DFT results

Calculations on Li₇NaSe₄ in P4̄3m, no. 215 with LDA yield a volume of 18.1 A^3/atom. With vdW-DF2, we obtain for D022 Ni₃Ta (remark: doubtful: it includes the strain energy of another functional's geometry) an enthalpy of formation of -0.26 eV per atom. With PBE, we obtain for WMoCa₂O₈ in I4̄, no. 82 a volume of 13.5 A^3/atom. With PBEsol+D3, we obtain for zinc-blende AlP in F-43m (at 6 GPa) a volume of 19.1 A^3/atom. Calculations on purple plague (AuAl₂) (ε_biax = +2% in the (001) plane, all other strains zero) with AM05 yield a theoretical band gap of 0.00 eV. Experiment gives unstrained AuAl2 (Fm-3m) a band gap of 0 eV (a metal, no gap). With PBEsol, we obtain for rock-salt lanthanum antimonide in Fm3̄m, no. 225 ((001)-plane biaxial strain: -3%) (remark: doubtful) a mean density of states in a window of roughly ±0.2 eV centred on E_F of 0.175 states/eV per atom. Calculations on Cu₂MoTi in P6̄m2, no. 187 with r²SCAN (remark: doubtful) yield a ⟨v_F⟩ of 3.105 10⁵ m/s. With PBEsol, we obtain for ZnMgO₂ in P6̄m2, no. 187 ((0001)-plane biaxial strain: -1%) an ε_zz (z normal to the (0001) plane) of 0.943 %. With vdW-DF-cx, we obtain for HfNiGe in F-43m (remark: without LO-TO splitting) a highest Γ-point phonon frequency of 240 cm⁻¹. Calculations on rock-salt yttrium mononitride with PET-OMAD-S (machine-learned potential) yield a bulk elastic modulus of 157 GPa. With PBEsol, we obtain for La₄Sb₃P in Pm3̄m, no. 221 a bulk elastic modulus of 62 GPa. Calculations on Zn₂HgS₃ in P3m1, no. 156 with WC yield a theoretical band gap of 0.62 eV. Calculations on Ba2CuO2Cl in R-3m with PET-MAD-S 1.6 (machine-learned potential) (remark: without LO-TO splitting) yield a highest Γ-point phonon frequency of 652 cm⁻¹. Calculations on hexagonal lanthanum(III) chloride with RPBE yield a VRH shear modulus G of 13.71 GPa, a Hill-averaged Young's modulus of 35.48 GPa, a stiffness matrix element C11 of 39.41 GPa, a stiffness matrix element C12 of 16.39 GPa and a stiffness matrix element C13 of 25.05 GPa. With r²SCAN, we obtain for InB₃N₄ in P4̄3m, no. 215 an effective mass of electrons of 0.84 m_e. With PBEsol, we obtain for scheelite-type BaMoO4 in I41/a a theoretical band gap of 4.02 eV. As measured, it has an optical gap of 4.3 eV (scheelite, powder, solid-state synthesis at 900 C, crystallite size 154 nm, UV-Vis absorption). Calculations on wurtzite zinc(II) oxide (at 2 GPa) with GLLB-SC yield a theoretical band gap of 2.35 eV. As measured, ZnO (P63mc) at ambient pressure has a band gap of 3.37 eV (powder, 10 K, photoluminescence). Calculations on AlIrWTi in F4̄3m, no. 216 with LDA yield a mean density of states in a window of roughly ±0.2 eV centred on E_F of 0.989 states/eV per atom and a ⟨v_F⟩ of 3.382 10⁵ m/s. Calculations on In₂Bi in Fm3̄m, no. 225 with PBEsol (remark: doubtful: the cell is unstable against strain in DFT) yield a stiffness matrix element C11 of 20.20 GPa, a stiffness matrix element C12 of 42.95 GPa and a stiffness matrix element C44 of -20.45 GPa. With LDA, we obtain for HfSiC₂ in R3m, no. 160 (remark: doubtful) a hole eff. mass (directional harmonic avg.) of 1.234 m_e. With PBE, we obtain for AgI in Fm-3m a volume of 29.3 A^3/atom. Measurements on AgI (P6mm) find a volume of 34.45 Å³/atom (diffraction). With PBE, we obtain for villiaumite (sodium fluoride) (at 1.5 GPa) a theoretical band gap of 6.47 eV. In the lab, NaF (Fm-3m) at ambient pressure shows a band gap of 11.0 eV. Calculations on TiAl3-type InPd3 in I4/mmm with PBEsol yield a mass per unit volume of 11.51 g/cc, a mean distance to the closest neighbouring atom of 2.772 angstrom, a unit cell dimension a of 4.091 angstrom, a unit cell dimension c of 7.483 angstrom and a ⟨d_NN⟩ (In site, 12-fold coordination) of 2.812 angstrom. In the lab, it shows a = 4.1, c = 7.476 Å. With r²SCAN, we obtain for K2Te in Fm-3m (-2% biaxial strain in the (001) plane) an effective mass of electrons of 0.31 m_e.